{"compound": "Cs₂SnCl₆", "space_group": "P-3m1", "method": "PET-MAD-S 1.6+D3(BJ) (machine-learned potential)", "remark": "without LO-TO splitting", "top optical phonon [cm-1]": 292, "expt.": "Cs2SnCl6 (vacancy-ordered double perovskite, Fm-3m): highest zone-centre phonon = 308 cm⁻¹ (powder, Raman spectroscopy)"}
{"compound": "BaTl₂S₂", "space_group": "R-3m", "method": "DD-r2SCANH", "theoretical band gap [eV]": 2.62}
{"compound": "CmPd₃", "space_group": "Pm-3m", "system": "neutral Pd-for-Cm substitution, 32-atom cell", "method": "DFT-PBEsol", "spin polarisation near the Fermi level [%]": 0.13, "net spin moment of the cell [μB]": 7.454, "largest spin moment on one atom [μB]": 6.609}
{"compound": "D019 Ti3In", "space_group": "P63/mmc", "method": "SCAN+rVV10", "density of states within about 0.4 eV of the Fermi level [states/eV per atom]": 1.181}
{"compound": "Rb₂AsOF₅", "space_group": "I4mm", "method": "DFT (LDA)", "volume [Å³/atom]": 15.6}
{"compound": "ScV₃Ir₁₂", "space_group": "Im-3m", "method": "PET-OMat-S (machine-learned potential)", "transverse speed of sound in a polycrystal [km/s]": 3.163, "elastic Debye temperature [K]": 429.2}
{"compound": "Sr₂Au₄InSn₃", "space_group": "P-4m2", "system": "Al-for-In substitution, 1 in 4", "method": "PET-OMat-S (machine-learned potential)", "substitution energy [eV]": -0.17}
{"compound": "Ag2HgSnS2Te2", "space_group": "C2", "system": "Tl substituting for Hg, 1 in 4", "method": "DFT-r2SCAN", "remark": "doubtful", "net spin moment of the cell [μB]": 0.110, "largest spin moment on one atom [μB]": 0.018}
{"compound": "Cd7ZnS5Se3", "space_group": "P3m1", "system": "As substituting for Se (site 1 of 3), 1 in 9", "method": "DFT-r2SCAN", "lattice constant a [Å]": 4.162, "lattice constant c [Å]": 27.57, "mean distance from the doped site to its 4 nearest neighbours [Å]": 2.574, "change in volume per atom [%]": -0.186}
{"compound": "Sc₃GeS₂", "space_group": "P-3m1", "system": "(11-20) surface plane, 5.6 Å film", "method": "DFT-PBEsol", "work function [eV]": 3.75}
{"compound": "Na₂AgAsS₄", "space_group": "Pmn2₁", "method": "revTPSS", "remark": "doubtful", "extinction coefficient at 589 nm": 0.092}
{"compound": "ScZr₂N₃", "space_group": "P-3m1", "system": "(10-10) surface plane, 11.1 Å film", "method": "SevenNet-0 (machine-learned potential)", "surface energy [J/m2]": 2.51}
{"compound": "ScPdGe", "space_group": "P31m", "system": "As-for-Ge substitution (next to 6 Pd and 3 Sc), 1 in 9", "method": "PET-MAD-S 1.6 (machine-learned potential)", "substitution energy [eV]": -0.41}
{"compound": "imiterite (Ag2HgS2)", "space_group": "P21/c", "system": "(010) surface, 11.8 Å film", "method": "mTASK", "electron affinity [eV]": 3.63}
{"compound": "Zr₃TaMn₈", "space_group": "Cm", "system": "Re-for-Mn substitution (site 3 of 4), 1 in 24", "method": "DFT-PBEsol", "lattice constant a [Å]": 8.409, "lattice constant b [Å]": 4.899, "lattice constant c [Å]": 8.488, "mean distance from the doped site to its 6 nearest neighbours [Å]": 2.485, "change in volume per atom [%]": 1.215}
{"compound": "Sn₃Ge₄Si₅", "space_group": "Pm", "system": "neutral vacancy on the Si sublattice (site 4 of 5), 24-atom cell, from the pure elements", "method": "DFT-PBEsol", "defect formation energy [eV]": 1.57}
{"compound": "Rh3Al", "space_group": "P4/mbm", "system": "Ag substituting for Rh (12-fold site), 1 in 24", "method": "DFT-HSE06", "density of states within about 0.4 eV of the Fermi level [states/eV per atom]": 0.519}
{"compound": "Ga4Al3P7", "space_group": "Imm2", "system": "Sn substituting for Ga (site 1 of 2), 1 in 8", "method": "DFT-HSE06", "remark": "doubtful: it includes the strain energy of another functional's geometry", "substitution energy [eV]": 2.12}
{"compound": "ordered Ge₀.₅Si₀.₅C", "space_group": "Ama2", "system": "(100) surface plane, 13.2 Å film", "method": "rMS-RPBEl", "remark": "doubtful: it includes the strain energy of another functional's geometry", "surface energy [J/m2]": -0.29}
{"compound": "Sr₂Au₂PAs", "space_group": "P-6m2", "method": "DFT-r2SCAN", "energy of formation [eV/atom]": -1.05}
{"compound": "Zn₈N₄H₃F", "space_group": "C222", "method": "MS1", "remark": "doubtful: the cell and its end members may not have kept one structure", "energy of mixing from Zn2NF and Zn2NH in the I41/amd structure [meV/atom]": -11.70}
{"compound": "Sc₃S₂", "space_group": "R-3m", "system": "neutral interstitial Ar atom, 35-atom cell", "method": "HISS", "density of states within about 0.4 eV of the Fermi level [states/eV per atom]": 0.408}
{"compound": "Nb4CoPt3Ge4", "space_group": "Pm", "method": "DFT-r2SCAN", "volume [Å³/atom]": 15.5}
{"compound": "CoCr₂Se₄", "space_group": "C2/m", "method": "DFT-PBEsol", "shortest distance between two atoms [Å]": 2.416}